Within WC, Zr₆CdGa (No. 200) (remark: doubtful: it includes the strain energy of another functional's geometry) is found to have a formation energy from the elements of -0.24 eV per atom.
SrHfPtAs₂ (No. 119) was studied in PBEsol, where its theoretical band gap equals 0.00 eV.
Within r²SCAN, ZnY₂ScN (No. 123) is found to have a mean density of states in a window of roughly ±0.2 eV centred on EF of 0.627 states/eV per atom, a direction-averaged Drude plasma frequency of 2.125 eV, an unscreened plasma energy in the basal plane of 1.963 eV, an intraband plasma frequency ωp (E ∥ c) of 2.417 eV, a direction-averaged ρλ of 25.02 10⁻¹⁶ Ω m² and a basal-plane ρλ of 29.29 10⁻¹⁶ Ω m².
Within PBEsol, InGa₃Al₂N₆ (No. 21) is found to have a cell volume per atom of 11.7 A^3/atom.
Within PBEsol, Ba₂HfTaO₆ (No. 225) is found to have a mean density of states in a window of roughly ±0.2 eV centred on EF of 0.193 states/eV per atom, a VRH shear modulus G of 96.57 GPa, a Young's modulus E in the Hill approximation of 246.8 GPa, an elastic stiffness coefficient c11 of 366.2 GPa, an elastic stiffness coefficient c12 of 94.37 GPa and an elastic stiffness coefficient c44 of 76.62 GPa.
Fe₂Cu₃ (No. 139) was studied in MACE-MPA-0 (machine-learned potential), where its K0 equals 141 GPa.
In₂GaAl₃P₆ (No. 157) was studied in SevenNet-l3i5 (machine-learned potential), where its cell volume per atom equals 22.6 A^3/atom.
Within HSE06, Ba₂CaTaO₆ (No. 12) is found to have a formation energy from the elements of -2.79 eV per atom.
La₂MgO₂ (No. 139) was studied in PBEsol (remark: doubtful), where its ρ(300 K) equals 98.4 micro-ohm cm.
Within PBEsol, K₂CrO₂ (No. 164) is found to have a frequency of the lowest Γ-point optical mode (negative values denote imaginary frequencies) of -84.34 cm^-1.
Si2N2O (Cmc21) (-3% biaxial strain in the (010) plane) was studied in HSE06, where its theoretical band gap equals 7.17 eV.
Ca₂LaBiO₆ (No. 148) was studied in PBEsol, where its elastic stiffness coefficient c33 equals 152.8 GPa, its elastic stiffness coefficient c44 equals 55.59 GPa, its Poisson's ratio (Voigt–Reuss–Hill average) equals 0.285, its polycrystalline longitudinal sound velocity equals 5.705 km/s, its transverse sound velocity vt of the polycrystalline aggregate equals 3.127 km/s and its elastic-constant Debye temperature TD equals 418.5 K.
Within MACE-MPA-0 (machine-learned potential), ordered Mg₀.₅Hg₀.₅Se₀.₇₅Te₀.₂₅ (No. 160) (-2% biaxial strain in the (11-20) plane) is found to have a total energy per atom referenced to zero strain of 5.044 meV atom⁻¹ and an average in-plane stress (tensile positive) of -1.305 GPa.
AgAu2Al (Cm) was studied in vdW-DF3-opt1, where its mean density of states in a window of roughly ±0.2 eV centred on EF equals 0.235 states/eV per atom and its average band velocity magnitude at EF equals 9.494 10⁵ m/s.
InGa₃N₃As (No. 8) was studied in HSE06 (remark: doubtful: it includes the strain energy of another functional's geometry), where its formation energy from the elements equals -0.19 eV per atom.
Within r²SCAN, Zr4ZnC2Sb (P-6m2) is found to have a cell volume per atom of 17.5 A^3/atom.
Within EV93, ScNiAs (No. 216) (remark: doubtful) is found to have a conduction-band effective mass of 1.08 mₑ.
Within r²SCAN, manganese hexafluorotitanate (No. 225) (+2% uniaxial strain along [111]) (remark: doubtful: two programs disagree under PBEsol) is found to have a frequency of the lowest Γ-point optical mode (negative values denote imaginary frequencies) of -36.80 cm^-1.
RaPdBr₆ (No. 166) was studied in r²SCAN, where its cell volume per atom equals 31.6 A^3/atom.
Ga₂AlSb₃ (No. 36) was studied in HSE06, where its theoretical minimum direct band gap equals 1.008 eV.
Within r²SCAN, Pt₆MgAl (No. 225) is found to have a frequency of the lowest Γ-point optical mode (negative values denote imaginary frequencies) of 50.10 cm^-1.
WV₂S₅Te (No. 8) was studied in rVV10, where its mean density of states in a window of roughly ±0.2 eV centred on EF equals 0.540 states/eV per atom, its spin polarization near EF equals 11.81 % and its largest atomic spin magnetic moment equals 0.619 μ_B.
Within rev-vdW-DF2, HfZrPtSe₆ (No. 156) is found to have a frequency of the lowest Γ-point optical mode (negative values denote imaginary frequencies) of 22.99 cm^-1.
Fr₂LiScBr₂Cl₄ (No. 139) was studied in PBEsol, where its cell volume per atom equals 28.4 A^3/atom.
When unstrained Al4SiC4 (hexagonal, P63mc) is measured, the band gap is 2.4 eV (single crystal, UV-Vis-NIR transmittance). Within PBEsol, Al₄SiC₄ (No. 186) (+2% uniaxial strain along [1-100]) is found to have a theoretical band gap of 0.88 eV.
ordered In₀.₆Ga₀.₂Al₀.₂Sb (No. 8) was studied in PBE0, where its cell volume per atom equals 32.4 A^3/atom.
pentalithium aluminate (No. 10) was studied in HSE06, where its theoretical minimum direct band gap equals 7.008 eV.
ordered Sn₀.₂Ge₀.₄Si₀.₄ (No. 44) was studied in AM05+SOC, where its mean density of states in a window of roughly ±0.2 eV centred on EF equals 0.027 states/eV per atom.
Within MS2, BaPtS₆ (No. 2) is found to have a theoretical minimum direct band gap of 1.899 eV.
Within PBEsol, BaAuSi₂Ge (No. 107) is found to have a K0 of 79 GPa.
Within r²SCAN, zinc-blende beryllium sulfide (+1% uniaxial strain along [110]) (remark: without LO-TO splitting) is found to have a maximum zone-center phonon frequency (no LO-TO splitting) of 556 cm^-1.
Within HSE06, NaLuTe2 (P-3m1) (remark: doubtful: it includes the strain energy of another functional's geometry) is found to have a formation energy from the elements of -1.47 eV per atom.